Computed values

Compound	Space group	System	experiment	Functional	V/N [Å³/atom]
V2Ru3Zn	P4/mmm	-2.4% uniaxial strain along [001]	-	DFT-r2SCAN	13
rock-salt PbSe	Fm-3m, cubic	-1.2% (110) biaxial strain	unstrained PbSe (Fm-3m): volume 28.71 Å³/atom (diffraction)	HSE12	29
Sc₄GeSe₂S	P2/m, monoclinic	-	-	DFT-r2SCAN	20
InAlB₂N₄	Pm, monoclinic	-	-	MS1	9
BeZnSe₂	I-42d, tetragonal	-	-	DFT-PBEsol	19
CdZn₂S₂Se	C222, orthorhombic	+1.5% (001) biaxial strain	-	DFT-r2SCAN	21
Ti₇TaC₄	R3m, rhombohedral	-	-	DFT (LDA)	13
cubic Cu₃N	-	+0.75% (001) biaxial strain	unstrained Cu3N (Pm-3m): volume 13.87 Å³/atom (diffraction)	DFT-r2SCAN	14
Sr₃Ga₃Ge₂SbO₁₄	P321, trigonal	-	-	MACE-MPA-0 (machine-learned potential)	14
Ba₃SrBi₂O	Immm, orthorhombic	-	-	HSE12+SOC	36
Ba2HfOS3	Immm	-	-	DFT-HSE06	24
ScIn₅N₆	P3m1, trigonal	-	-	DFT-PBEsol	15
half-Heusler LiZnP	-	-3% (111) biaxial strain	unstrained LiZnP (F-43m): volume 16.08 Å³/atom (diffraction)	SevenNet-l3i5 (machine-learned potential)	15
TiIrMgAl	F-43m, cubic	-	-	r2SCAN+D3(BJ)-ATM	15
InS	P6₃/mmc, hexagonal	-	InS (Pnnm): volume 23.29 Å³/atom (diffraction)	PET-OMat-S+D3(BJ) (machine-learned potential)	26
CaNbNO2	P4mm	-	-	MS1	14
zinc-blende SiGe	F-43m, cubic	under an applied pressure of 4.5 GPa	-	DFT-PBEsol	20
Sr₃In₄	Immm, orthorhombic	-	-	DFT-r2SCAN	34
In₂SiGeO₆	P31m, trigonal	-	-	MACE-MPA-0 (machine-learned potential)	15
Ti₄CuZn	P4/mmm, tetragonal	-	-	r2SCAN+D3(BJ)	15
Nb₂CrMn	Fm-3m, cubic	under uniaxial strain of -2% in the [001] direction	-	HISS	14
YInS3	Cmc21	-	-	PET-OMat-S+D3(BJ) (machine-learned potential)	25
InGa₃N₄	Amm2, orthorhombic	-	-	GFN1-xTB (tight binding)	14
perovskite-type LaRh₃B	-	-	volume 15.27 Å³/atom (diffraction)	DFT-PBEsol	15